| Compound | Space group | Case | experiment | Method | Remark | Result |
|---|---|---|---|---|---|---|
| NiAl4O7 | Cmcm | - | - | PBE+U | - | volume 11.5 Å³ per atom |
| Li₄TaBiNb₂O₁₂ | R3, rhombohedral | +3% uniaxial strain along [0001], other dimensions held | - | GGA-PBEsol | - | computed band gap 1.75 eV |
| half-Heusler ScPdSb | F-43m, cubic | - | - | GGA-PBE | - | bulk modulus 100 GPa |
| HfTi3O8 | P3m1 | - | - | GGA-PBEsol | - | computed band gap 3.25 eV |
| silicon(IV) selenide (SiSe₂) | I-42d, tetragonal | - | SiSe2 (bulk chain structure of edge-sharing tetrahedra, Ibam): highest zone-centre phonon = 515 cm⁻¹ (Raman) | MACE-MPA-0 (machine-learned potential) | without LO-TO splitting | top optical phonon 378 cm⁻¹ |
| molybdenum(IV) selenide (MoSe₂) | - | two-dimensional (2D) nanosheet | - | HSE06@PBE | - | electron affinity 3.47 eV |
| MnCo₃ | C2/m, monoclinic | - | - | PET-OMat-S (machine-learned potential) | - | bulk modulus 132 GPa |
| SnSi4C5 | I-4 | - | - | GLLB-SC | - | hole mass (harmonic mean over directions) 0.496 m_e |
| Ga2O3 | Ia-3 | at 5 GPa | Ga2O3 (C2/m) at ambient pressure: volume = 10.44 Å³/atom (273 K, diffraction) | GFN1-xTB (tight binding) | - | volume 10.4 Å³ per atom |
| Sn3Si3N8 | Pm | +2.4% biaxial strain in the (010) plane | - | GGA-PBEsol | - | mean electron mass 0.27 electron masses |
| zinc-blende aluminium arsenide | F-43m, cubic | -3% biaxial strain in the (001) plane | unstrained AlAs (F-43m): volume = 22.67 Å³/atom (diffraction) | LAK | - | volume 22.7 Å³ per atom |
| ZrNb3Si4 | Pm | - | - | LAK | - | volume 16.4 Å³ per atom |
| β-SnSe | Cmcm | - | SnSe (phase not stated): band gap = 0.9 eV (indirect, bulk) | rev-vdW-DF2 | - | computed band gap 0.23 eV |
| Zr₂Ag | Cmcm, orthorhombic | - | - | PET-OMAD-S (machine-learned potential) | - | energy of formation -0.03 eV per atom |
| MnCoAs | P4/nmm, tetragonal | - | - | PET-OMat-S (machine-learned potential) | - | shear modulus (Hill average) 56.46 GPa; Young's modulus (Hill average) 142.5 GPa; elastic constant C11 156.8 GPa; elastic constant C12 25.29 GPa; elastic constant C13 82.98 GPa; elastic constant C33 280.1 GPa |
| Sb4Se2STe3 | Cm | +4.5% biaxial strain in the (010) plane, other dimensions held | - | GGA-PBEsol | - | mean distance to the nearest neighbour 2.733 Å; shortest distance from S to its first shell of neighbours 2.566 Å; longest distance from S to its first shell of neighbours 2.566 Å |